Calculated properties

At the r2SCAN level, phosphorus-site tellurium (Te_{P}) (site 4 of 4) in Al₆P₄AsSb [Pm] (site fraction 1/16) shows a lattice parameter a of 6.923 Å, a length of lattice vector b of 3.987 Å, a unit-cell edge length c of 9.788 Å, an average distance from the dopant site to its 4 nearest neighbors of 2.688 Å and a volumetric strain based on volume per atom of 1.254 %.

At the HSE06 level, hafnium-site titanium (Ti_{Hf}) in ZrHfCTe [P3̄m1] (site fraction 1/8) shows an average DOS within approximately ±0.4 eV of the Fermi level of 0.222 states/eV per atom.

At the r2SCAN+rVV10 level, a neutral Pt vacancy in Mo2CrPtN [P4/mmm] (30-atom cell, from the pure elements) (remark: doubtful: it includes the strain energy of another functional's geometry) shows a formation enthalpy of 2.80 eV.

At the HSE06 level, arsenic-site phosphorus (P_{As}) in InBaAs [Pnma] (P doping level: 12.5%) shows an average DOS within approximately ±0.4 eV of the Fermi level of 0.139 states/eV per atom.

According to r2SCAN, selenium-site iodine (I_{Se}) (site 2 of 4) in Mo₄TaS₆Se₄ [Cm] (site fraction 1/8) (remark: doubtful: it includes the strain energy of another functional's geometry) has a substitutional energy of 0.75 eV.

At the HISS level, the (100) surface of NiCoLaAs₂ [I4̄m2] (film thickness 6.1 Å) (remark: doubtful) shows a work function Φ of 3.81 eV.

At the PBEsol level, InCsBr₂ [C2/c] shows a relative permittivity ε_r (electronic contribution, averaged over directions) of 3.841 and a zero-frequency electronic refractive index (directional average) of 1.960.

According to r2SCAN, a (100)-oriented slab of Zn₂Pd₃Pt₂ (thickness ≈ 13 Å, indices referred to the ordered cell, Au substituted for the outermost Pd) has an average DOS within approximately ±0.2 eV of the Fermi level of 0.480 states/eV per atom.

According to GAM, an atomically thin sheet of SnPbSSe [Pm] (2 ML) (remark: doubtful) has an electron affinity of 4.73 eV.

According to HSE06, PtAl3 [Pnma] (remark: doubtful: it includes the strain energy of another functional's geometry) has a formation energy of -0.78 eV/atom.

At the BEEF-vdW level, a neutral vacancy on the nickel sublattice (V_{Ni}) in CuNi₃Co₂ [P3̄m1] (36 atoms/cell) shows an average DOS within approximately ±0.4 eV of the Fermi level of 1.226 states/eV per atom, a spin polarization near E_F of -68.56 %, a net spin magnetic moment per cell of 29.85 μ_B and a largest atomic spin magnetic moment of 1.743 μ_B.

At the PBEsol level, the (110) surface of ScRbCs₂F₆ [Fm3̄m] (film thickness 6.6 Å) shows a surface energy σ of 0.23 J/m².

According to r2SCAN+rVV10+SOC, the (100) surface of GaPd₂CaGe [P4/nmm] (film thickness 6.2 Å) has a work function Φ of 3.95 eV.

According to LDA, HfNb5B4 [P4/m] (remark: doubtful: it includes the strain energy of another functional's geometry) has a formation energy of -0.63 eV/atom.

At the r2SCAN level, silicon-site germanium (Ge_{Si}) (site 4 of 6) in Si₁₁C [P4̄m2] (site fraction 1/44) shows an average DOS within approximately ±0.4 eV of the Fermi level of 0.045 states/eV per atom.

According to r2SCAN, BiIn₃Te [P2₁/m] (remark: doubtful: it includes the strain energy of another functional's geometry) has a formation energy of -0.10 eV/atom.

According to r2SCAN, Y₂C electride [R3̄m] has an average DOS within approximately ±0.2 eV of the Fermi level of 0.760 states/eV per atom and an average Fermi velocity of 2.259 10⁵ m/s.

Experiment gives undoped Bi4Si3O12 (I-43d) an optical gap of 4.35 eV (single crystal, transmission cut-off wavelength). At the HSE06 level, Te substituting for Bi in Bi4Si3O12 [I-43d] (1 in 8) shows a calculated largest energy gap near the Fermi level of 3.481 eV, a calculated ε(lowest unoccupied) − ε(highest occupied) of 0.822 eV, a net spin magnetic moment per cell of 1 μ_B and a largest atomic spin magnetic moment of 0.575 μ_B.

At the PET-OMat-S (machine-learned potential) level, Fe₄Mn [I4/mmm] shows an elastic stiffness constant C44 of 112.3 GPa, a polycrystalline Poisson's ratio ν (Hill average) of 0.288, a v_L (polycrystal) of 5.775 km s⁻¹, an isotropic aggregate V_S of 3.151 km s⁻¹ and an elastic-constant Debye temperature T_D of 467.0 K.

At the PBEsol level, silicon-site gallium (Ga_{Si}) (next to 4 Mn and 1 Si) in FeMnSi₄ [P4/mmm] (site fraction 1/36) shows a substitutional energy of 0.67 eV.

According to r2SCAN, ReSr₂BaO₆ [I4/m] has a crystal density of 6.277 g/cm^3, a mean nearest-neighbour (NN) spacing of 2.113 Å, a lattice parameter a of 5.965 Å, a unit-cell edge length c of 8.844 Å, an average distance from Ba to its 6 nearest neighbors of 2.546 Å and an average distance from Sr to its 6 nearest neighbors of 2.744 Å.

At the r2SCAN+D3(BJ) level, a sheet of WReS4 [Cm] (1 layer) shows a mean nearest-neighbour (NN) spacing of 2.387 Å, a thickness d from the bottommost to the topmost atom of 3.231 Å, a lattice parameter a of 3.154 Å and a length of lattice vector b of 5.523 Å.

According to SevenNet-0 (machine-learned potential), nickel-site cobalt (Co_{Ni}) (9-fold site) in NiScMg [P31m] (site fraction 1/9) (remark: doubtful: it relaxed to a cell whose proportions differ from the given one's by over 8%) has a substitutional energy of 0.45 eV.

According to PET-OMat-S (machine-learned potential), Zn₃MgS₃Te [Pm] has a formation energy of -0.85 eV/atom.